First-principles data

Crystal & Space group & System & Theory & Remark & Result & experiment \\
\hline
β-Ga2O3 & C2/m & - & GGA-PBE & - & ΔE$_f$ -1.82 eV atom⁻¹ & formation enthalpy -1080 kJ/mol (298 K) \\
neodymium vanadate (NdVO$_4$) & I4$_1$/amd & - & HSE & - & unit-cell parameter a 7.358 Å; cell length c 6.415 Å & a = 7.329, c = 6.436 Å (zircon) \\
D022 vanadium trialuminide & I4/mmm & - & r²SCAN & - & unit-cell parameter a 3.744 Å; cell length c 8.240 Å & a = 3.78, c = 8.321 Å (D022) \\
ZnB12O14(OH)10 & P21/c, No. 14 & - & LDA & it relaxed far from the starting structure & calculated minimum vertical gap between the valence and conduction bands 5.63 eV & - \\
Ag$_2$KPS$_4$ & I-42m & - & SCAN & - & ΔE$_f$ -0.60 eV atom⁻¹ & - \\
C15 Zn$_2$Zr & - & - & r²SCAN0 & - & spin magnetic moment of Zr 0.73 μB & - \\
iridium dioxide (IrO$_2$) & P4$_2$/mnm & - & r²SCAN & - & ΔE$_f$ -0.93 eV atom⁻¹ & formation enthalpy -58 kcal/mol (298 K) \\
MnCoNiLi$_3$O$_6$ & C2 & - & r²SCAN+D4 & - & unit-cell parameter a 4.940 Å; unit cell dimension b 8.525 Å; cell length c 4.980 Å; lattice angle β 109.42 degrees & - \\
CsH2PO4 & P21/m & - & LDA & - & single-crystal elastic constant C33 44.3 GPa; single-crystal elastic constant C44 10.4 GPa; single-crystal elastic constant C66 9.7 GPa & - \\
SrTa2O6 & Pnma & on the r2SCAN structure & CAM-B3LYP & - & calculated minimum vertical gap between the valence and conduction bands 8.00 eV & band gap 4.4 eV (orthorhombic) \\
rubidium titanyl arsenate (RbTiO(AsO$_4$)) & Pna2$_1$ & - & RPBE & - & unit-cell parameter a 13.651 Å; unit cell dimension b 6.874 Å; cell length c 11.039 Å & a = 13.218, b = 6.65, c = 10.761 Å (10 K, diffraction, on the paper's own axes) \\
SnPtHf & F-43m & - & PBE0 & - & calculated minimum vertical gap between the valence and conduction bands 3.13 eV & - \\
alpha-aluminium oxide & R-3c & - & LAK & - & ΔE$_f$ -3.27 eV atom⁻¹ & formation enthalpy -1669.8 kJ/mol, or -3.4613 eV/atom (α, 298 K) \\
Rb$_2$In$_2$Te$_6$O$_{16}$ & P-1 & - & revPBE & - & unit-cell parameter a 5.925 Å; unit cell dimension b 8.053 Å; cell length c 11.485 Å; angle between the b and c axes 79.42 degrees; lattice angle β 89.78 degrees; unit-cell parameter γ 73.23 degrees & - \\
L12 Pt$_3$Cr & - & - & HSE06+D3 & - & ΔE$_f$ -0.33 eV atom⁻¹ & - \\
antifluorite diberyllium boride & - & - & vdW-DF3-opt2 & - & volume per atom 7.9 A^3/atom & volume 8.49 Å³/atom (diffraction) \\
NaCaB$_5$O$_6$(OH)$_6$·5H$_2$O & P-1 & - & vdW-DF3-opt2 & - & isotropic shear modulus 20.5 GPa; polycrystalline elastic modulus E 53.1 GPa; Poisson's ratio (polycrystalline average) 0.294; single-crystal elastic constant C11 86.1 GPa; single-crystal elastic constant C12 21.0 GPa; single-crystal elastic constant C13 23.7 GPa & - \\
zinc-blende ZnS & F-43m & - & GGA-PBEsol & - & calculated minimum vertical gap between the valence and conduction bands 2.09 eV & band gap 3.6 eV (sphalerite, at Γ) \\
perovskite TiYO$_3$ & Pnma & - & LAK & - & volume per atom 11.8 A^3/atom & volume 11.47 Å³/atom (127 K, diffraction) \\
crednerite MnCuO$_2$ & - & - & B3LYP & in its own antiferromagnetic order & net magnetic moment μ 0.00 Bohr magnetons per atom & - \\
Ba$_5$B$_3$O$_9$F & Pnma & - & GGA-PBE & - & calculated E$_g$ 4.02 eV & optical gap 5.42 eV (orthorhombic, Sr5(BO3)3F type, single crystal, 80 K, optical absorption) \\
NaBaP3O9 & P212121 & - & vdW-DF2 & - & unit-cell parameter a 5.854 Å; unit cell dimension b 11.305 Å; cell length c 12.487 Å & a = 5.785, b = 11.055, c = 12.278 Å (diffraction, on the paper's own axes) \\
alunite (KAl$_3$S$_2$O$_{14}$H$_6$) & - & - & rev-vdW-DF2 & - & isotropic shear modulus 53.0 GPa; polycrystalline elastic modulus E 125 GPa; Poisson's ratio (polycrystalline average) 0.179; single-crystal elastic constant C11 186 GPa; single-crystal elastic constant C12 47.5 GPa; single-crystal elastic constant C13 26.7 GPa & - \\
2H-molybdenum diselenide & - & - & GGA-PBE & - & volume per atom 24.1 A^3/atom & - \\